When ordered Ge$_{0.75}$Si$_{0.25}$O$_2$ [#71] (uniaxially strained by -3.6% along [100], zero transverse strain) is calculated with DFT (LDA), the harmonic mean of the directional hole effective masses is 1.314 m0, the energy difference ΔE with respect to the unstrained lattice is 23.13 meV per atom and the uniaxial stress (tension positive) is -24.66 GPa.
We ran DFT (LDA) on Pt$_3$SnS$_4$ [#47] and found that its lattice parameter along the a axis is 3.425 Å, its b-axis lattice constant is 3.589 Å, its lattice parameter c is 12.85 Å, its mass per unit volume is 8.748 g/cc and its average nearest-neighbor distance ⟨d$_{NN}$⟩ is 2.333 Å.
When simple cubic Bi [#221] is calculated with DFT (r2SCAN), the volume per atom is 34 Å³/atom. When Bi (R-3m) is measured, the volume is 35.38 Å³/atom (diffraction).
We ran DFT (r2SCAN) on TaVN2 [P-6m2] (+2% biaxial strain in the (0001) plane) and found that its calculated energy gap is 0.0 eV.
We ran HSE06@PBE on Ge2SeTe [R-3m] and found that its calculated smallest direct gap is 0.453 eV.
We ran DFT (PBE) on Ti$_5$Lu [#191] and found that its volume per atom is 20 Å³/atom.
When AlN is calculated with DFT (r2SCAN), the lattice parameter along the a axis is 3.105 Å, the lattice parameter c is 4.975 Å, the mass per unit volume is 3.277 g/cc and the average nearest-neighbor distance ⟨d$_{NN}$⟩ is 1.887 Å. Experimentally, it has a = 3.111, c = 4.979 Å (wurtzite) and a density of 3.255 g/cm³ (hexagonal, 298 K).
We ran PBE+U on SnTiMn$_2$O$_6$ [#146] and found that its calculated energy gap is 1.6 eV.
We ran TPSS on ordered AgCl$_{0.75}$Br$_{0.25}$ [#123] (remark: doubtful: it includes the strain energy of another functional's geometry) and found that its formation energy from the elements is -0.2 eV per atom.
We ran DFT (LDA) on Co$_7$Ge$_4$ [#187] ((0001) in-plane biaxial strain of +0.5%) and found that its DOS within ~0.4 eV of E$_F$ is 1.141 states/eV per atom, its spin polarization around the Fermi energy is -20.68 %, its largest atomic spin magnetic moment is 0.755 μ_B, its energy difference ΔE with respect to the unstrained lattice is 0.829 meV per atom and its mean in-plane stress σ$_∥$ (positive = tensile) is 2.257 GPa.
When a sheet of WTaTe$_4$ (biaxial in-plane strain ε = +3%) is calculated with PET-OMat-S (machine-learned potential), the energy difference ΔE with respect to the unstrained lattice is 14.84 meV per atom and the average in-plane stress (tensile positive) is 2.048 N/m.
When ordered MoS$_{1.5}$Te$_{0.5}$ [#156] (+1% uniaxial strain parallel to [11$\bar{2}$0]) is calculated with rVV10, the lattice parameter along the a axis is 3.308 Å, the lattice parameter c is 12.84 Å, the mass per unit volume is 5.638 g/cc, the average nearest-neighbor distance ⟨d$_{NN}$⟩ is 2.495 Å, the shortest Mo–neighbor distance in the first coordination shell is 2.434 Å and the first-shell Mo bond distance (max.) is 2.744 Å.
We ran GFN1-xTB (tight binding) on Ge (remark: without LO-TO splitting) and found that its highest Γ-point phonon frequency is 229 cm⁻¹. In experiments on it, the highest zone-centre phonon is 301 cm⁻¹ (Raman spectroscopy).
We ran DFT (PBEsol) on AlGa$_2$PAs$_2$ [#8] (+2% equibiaxial strain in (001), other strain components zero) and found that its average nearest-neighbor distance ⟨d$_{NN}$⟩ is 2.421 Å, its shortest Ga–neighbor distance in the first coordination shell is 2.379 Å and its first-shell Ga bond distance (max.) is 2.495 Å.
When LiSbSe$_2$ [#141] is calculated with HSEsol, the calculated energy gap is 0.0 eV.
When ZnSe (at the lattice parameters of ZnS) is calculated with DFT (PBEsol), the ε$_s$ is 9. In the lab, unstrained ZnSe (phase not stated) shows a static permittivity of 9.1 (single crystal, low frequency, cubic).
When quartz-type BPO$_4$ [#152] ((0001) in-plane biaxial strain of +3%) is calculated with MACE-MPA-0 (machine-learned potential), the energy difference ΔE with respect to the unstrained lattice is 8.485 meV per atom and the mean in-plane stress σ$_∥$ (positive = tensile) is 4.187 GPa.
We ran DFT (PBE) on In$_5$S$_5$Cl [#11] ((001) in-plane biaxial strain of +0.75%) and found that its calculated smallest direct gap is 1.327 eV.
We ran HSE06@PBE on ordered Cd$_{0.5}$Zn$_{0.5}$WO$_4$ [#3] (+1.5% uniaxial strain parallel to [010]) and found that its calculated energy gap is 4.7 eV.
When demicheleite-(Cl) (BiSCl) [#62] ((001) in-plane biaxial strain of +1%) is calculated with PBE0@PBE, the calculated smallest direct gap is 3.226 eV. Experiment gives unstrained BiSCl (Pnma) a band gap of 1.89 eV (experimental value quoted from Springer Materials).
When beta-CuBr [P63mc] is calculated with DFT (r2SCAN), the volume per atom is 23 Å³/atom. In experiments on CuBr (P63mc), the volume is 23.77 Å³/atom (diffraction).
We ran PBE+D3(BJ) on WSTe [#187] (remark: doubtful: the gap is so narrow that the bands may be crossed or inverted) and found that its calculated smallest direct gap is 0.202 eV.
When CdTe [#194] is calculated with PBE+D3(BJ), the mass per unit volume is 7.199 g/cc, the average nearest-neighbor distance ⟨d$_{NN}$⟩ is 3.025 Å, the lattice parameter along the a axis is 4.256 Å, the lattice parameter c is 7.059 Å and the minimum Cd–neighbor distance d$_{min}$ is 3.025 Å. Experimentally, CdTe (F-43m) has a density of 5.85 g/cm³ (300 K).
When rhombohedral SbI3 [R-3] (at 2 GPa) is calculated with PBE+D3(BJ) (remark: without LO-TO splitting), the highest Γ-point phonon frequency is 173 cm⁻¹. Experimentally, SbI3 (R-3) at ambient pressure has a highest zone-centre phonon of 177 cm⁻¹ (powder, Au mode, dispersed in Nujol, infrared absorption).
When CrB-type CaSi [Cmcm] (at 8 GPa) is calculated with DFT (PBEsol) (remark: without LO-TO splitting), the highest Γ-point phonon frequency is 436 cm⁻¹. Experiment gives CaSi (Cmcm) a highest zone-centre phonon of 355.9 cm⁻¹ (film, micro-Raman at room temperature).
We ran PBE0@PBE on Zn2STe [P-4m2] (-0.75% biaxial strain in the (110) plane) and found that its calculated energy gap is 2.5 eV. Experimentally, unstrained ZnS0.5Te0.5 (alloy) has a band gap of 2.36 eV.
We ran DFT (r2SCAN) on ordered Sc$_{0.8}$In$_{0.2}$N [#71] (+1.2% uniaxial strain parallel to [001]) and found that its conduction-band effective mass is 0.34 m0.
We ran DFT (PBEsol) on Zr$_2$CaPbO$_6$ [#123] and found that its calculated smallest direct gap is 2.886 eV.
We ran PET-OMat-S (machine-learned potential) on a sheet of Ga$_6$TeSe$_2$S$_3$ (uniaxial ε = -0.8% along the shortest lattice translation) and found that its energy difference ΔE with respect to the unstrained lattice is 0.346 meV per atom and its uniaxial membrane stress (negative in compression) is -0.463 N/m.
When Al$_2$Co$_4$NbTi [#115] ((001) in-plane biaxial strain of +0.5%) is calculated with DFT (PBE), the volume per atom is 13 Å³/atom.
When Nb$_3$Ti$_3$C$_4$ [#164] (external pressure of 2.5 GPa) is calculated with DFT (PBE), the DOS within ~0.2 eV of E$_F$ is 0.454 states/eV per atom.
When a sheet of GaSe (biaxial in-plane strain ε = +1.6%) is calculated with LAK, the E$_{vac}$ − E$_{CBM}$ is 4.0 eV.